formula	symmetry	case	theory	remark	result	experimental value
Ru2Co3 intermetallic	-	film, in (100) orientation,, ~11 Å thick ({211} of the parent cubic lattice), outermost Ru replaced by Cu	hybrid DFT (HSE06)	-	density of states within about 0.2 eV of the Fermi energy 0.388 states/eV per atom; spin polarisation in the vicinity of the Fermi level -32.48 %; largest atomic spin magnetic moment 2.285 Bohr magnetons	-
tetragonal Na2MgSnSe4 (sodium magnesium tin selenide)	I-4	(100) slab, film thickness 17.2 Å	hybrid DFT (HSE06)	-	theoretical E_g 2.47 eV	-
Zr2CrTi3	P63/mmc	-	HISS	-	theoretical E_g 0.00 eV	-
VMoNbS6 (vanadium molybdenum niobium sulfide)	-	ultrathin sheet	DFT-LDA	-	electron work function 6.12 eV	-
trigonal Hf3TiBi2P2 (hafnium titanium bismuth phosphide)	P3m1	-	TASK	-	density of states within about 0.4 eV of the Fermi energy 0.301 states/eV per atom	-
hexagonal La6Pt4NiAuIn6	P-62m	-	DFT (PBEsol)	-	density of states within about 0.4 eV of the Fermi energy 0.644 states/eV per atom; maximum zone-centre phonon frequency ω_max of the modelled cell 193.0 cm^-1; enthalpy of mixing ΔH_mix from the P-62m end members La3Pt2NiIn3 and La3Pt2AuIn3 -1.233 meV atom⁻¹	-
hexagonal ScOsGe (scandium osmium germanide)	P-62m	arsenic-for-germanium substitution (next to 6 Os and 3 Sc), 1/9 substitution	DFT (r2SCAN)	-	a-axis lattice constant 6.920 angstrom; unit-cell parameter c 3.500 angstrom; average nearest-neighbor distance at the 9-coordinate dopant site 2.571 angstrom; relative variation of the volume per atom 0.416 %	-
monoclinic LiScI4 (lithium scandium iodide)	C2/m	-	rVV10	-	E_f -1.58 eV atom⁻¹	-
Zr2PtNi3Si4	P-4m2	neutral Zr-on-Ni antisite (5-fold site), 40-atom cell, from the pure elements	hybrid DFT (HSE06)	doubtful: it includes the strain energy of another functional's geometry	ΔE_f 4.98 eV	-
cubic Ti2MoCu intermetallic	Fm-3m	(110) slab, film thickness 6.5 Å	rev-vdW-DF2	-	density of states within about 0.2 eV of the Fermi energy 1.060 states/eV per atom	-
Fe4ZnGa	C2/m	(110) surface, 7.0 Å film	r2SCAN+SOC	-	surface energy γ 1.42 J/m2	-
tetragonal MgMo2Si2 (magnesium molybdenum silicide)	P4/mbm	-	DFT (r2SCAN)	-	density of states within about 0.4 eV of the Fermi energy 0.187 states/eV per atom	-
211 MAX phase Nb2AlC	-	-	DFT (PBEsol)	-	density of states within about 0.4 eV of the Fermi energy 0.355 states/eV per atom	-
CsK3V4N8	P-4m2	-	WC	-	E_f -1.09 eV atom⁻¹	-
trigonal KCaBiI6 (potassium calcium bismuth iodide)	P312	(11-20) slab, film thickness 3.9 Å	DFT (PBEsol)	-	electron affinity 4.10 eV	-
Hf4Ti4Al15Ga	P1	middle pair	DFT (r2SCAN)	-	shortest Ga–Ga distance 4.486 angstrom	-
monoclinic Sn3SiO8	P2/m	-	DFT (PBEsol)	-	static ε_r 18.5	-
monoclinic GaSe (gallium selenide)	C2/m	-	rev-vdW-DF2	-	volume per atom 24.9 Å³/atom	GaSe (P63/mmc): volume 24.13 Å³/atom (diffraction)
tetragonal Tl2MnCl2Br4 (101)	I4/mmm	film thickness 22.8 Å	hybrid DFT (HSE06)	-	avg. NN distance r_NN 2.597 angstrom; film thickness measured between the outermost atomic centers 20.70 angstrom; shortest interatomic distance 2.251 angstrom	-
orthorhombic MnCo3B2 (manganese cobalt boride)	Fmm2	neutral cobalt-on-boron antisite, 36 atoms per supercell	DFT (PBEsol)	-	density of states within about 0.4 eV of the Fermi energy 0.962 states/eV per atom; spin polarisation in the vicinity of the Fermi level -13.52 %; net magnetic moment of the simulation cell (spin only) 28.2 Bohr magnetons; largest atomic spin magnetic moment 1.965 Bohr magnetons	-
monoclinic CdZn4S2Te3	Cm	-	PET-OMat-S (machine-learned potential)	-	volume per atom 26.7 Å³/atom	-
In4P3Sb	R3m	(11-20) surface, 6.4 Å film	SCAN+rVV10	-	electron affinity 4.51 eV	-
trigonal NiSe (nickel selenide)	P-3m1	neutral missing selenium atom, 36-atom host supercell, Ni-rich regime	hybrid DFT (HSE06)	doubtful: it includes the strain energy of another functional's geometry	ΔE_f 1.46 eV	-
MnIrCl6	C2	sheet, 1 layer	rev-vdW-DF2	-	E_f -0.81 eV atom⁻¹	-
monoclinic TiS3 (titanium sulfide)	P2_1/m	gallium-for-titanium substitution, 1/8 substitution	HSE06+D3(BJ)	doubtful: a hybrid seldom loses a moment, so this one has probably kept a false state from its start	theoretical largest eigenvalue gap in the neighborhood of the Fermi level 0.936 eV; theoretical gap between the highest occupied and lowest unoccupied levels 0.000 eV; net magnetic moment of the simulation cell (spin only) 0.000 Bohr magnetons; largest atomic spin magnetic moment 0.000 Bohr magnetons	undoped TiS3 (P21/m): optical gap 1.0 eV (rounded literature value)
monoclinic SrPt4As6 (strontium platinum arsenide)	C2/c	tellurium-for-arsenic substitution (site 1 of 3), 1/24 substitution	hybrid DFT (HSE06)	doubtful: it includes the strain energy of another functional's geometry	substitution energy E_sub 0.86 eV	-
tetragonal Si2C	I-4m2	neutral missing silicon atom (next to 4 C), 54 atoms per supercell	v2-sregTM	-	density of states within about 0.4 eV of the Fermi energy 0.171 states/eV per atom	-
L12 CrPd3	Pm-3m	neutral oxygen at an interstitial site, 32 atoms per supercell	DFT (r2SCAN)	-	density of states within about 0.4 eV of the Fermi energy 1.065 states/eV per atom; net magnetic moment of the simulation cell (spin only) 0.002 Bohr magnetons; largest atomic spin magnetic moment 3.519 Bohr magnetons	-
Li2PbF6	P-31m	(11-20) surface, 10.1 Å film	DFT (r2SCAN)	doubtful: it includes the strain energy of another functional's geometry	surface energy γ 0.94 J/m2	-
tetragonal Pt3Ag5 intermetallic	P4/mmm	magnesium-for-silver substitution (site 2 of 3), 1/20 substitution	mBEEF	doubtful: it includes the strain energy of another functional's geometry	substitution energy E_sub -1.61 eV	-
La2PdNiCu	P21/m	(010) surface, 4.1 Å film	hybrid DFT (HSE06)	-	electron work function 2.54 eV	-
La2PuB6C3	R-3m	-	DFT (r2SCAN)	not the ground state	net spin moment 0.39 Bohr magnetons per atom	-